DFT results

| crystal | space group | case | method | remark | computed band gap [eV] | experimental value |
|---|---|---|---|---|---|---|
| orthorhombic CoFePd₂ | Imm2 | - | LDA | - | 0.00 | - |
| RbMnSb | P4/nmm | - | HSE06 | - | 1.62 | - |
| AgCdPS4 | I-4 | on the lattice of NaCdPS4 | evGW0@r2SCAN | - | 3.08 | - |
| cubic Cu₃Ta | Fm3̄m | - | AM05 | - | 0.00 | - |
| orthorhombic Ti₄Sn₃SrO₁₂ | Amm2 | - | HSE06 | - | 2.37 | - |
| orthorhombic RhCu₃Nb₄ | Pmmm | - | HSE06 | - | 0.00 | - |
| triclinic silver dimolybdate | P1̄ | +2% biaxial strain parallel to (100), zero out-of-plane strain | r2SCANh | - | 3.29 | unstrained Ag2Mo2O7 (P-1): band gap 2.63 eV (diffuse reflectance) |
| monoclinic NbZrSe₄ | P2/m | uniaxially strained by +3% along [001], zero transverse strain | GFN1-xTB (tight binding) | doubtful: it relaxed to a cell whose proportions differ from the given one's by over 8% | 0.00 | - |
| monoclinic Al₄GaSc₃N₈ | Cm | under biaxial strain of +2% in the (010) plane | HSE06 | - | 4.20 | - |
| trigonal Zr₄S₂Se₅Te | P3m1 | - | rSCAN | - | 0.00 | - |
| MgCd4Zn3S8 | P3m1 | -1.6% uniaxial strain along [0001] | PBEsol | - | 1.29 | - |
| tetragonal CdZnSr₄Si₄O₂S₁₂ | P4̄ | +3% axial strain in the [100] direction | RS-DDH | - | 4.91 | - |
| trigonal Sn₂HfS₆ | P3̄1m | - | HSE06+D3(BJ) | - | 1.54 | - |
| rhombohedral Ti₂YLiO₆ | R3 | uniaxially strained by +1% along [112̄0], zero transverse strain | HSE06 | - | 4.83 | - |
| orthorhombic Pt₂Ni₃Co₅ | Amm2 | - | HSE06 | - | 0.00 | - |
| orthorhombic Rb₂GeSb₂ | Ibam | at the lattice parameters of Rb₂SnSb₂ | DD-RSH-CAM | - | 1.24 | - |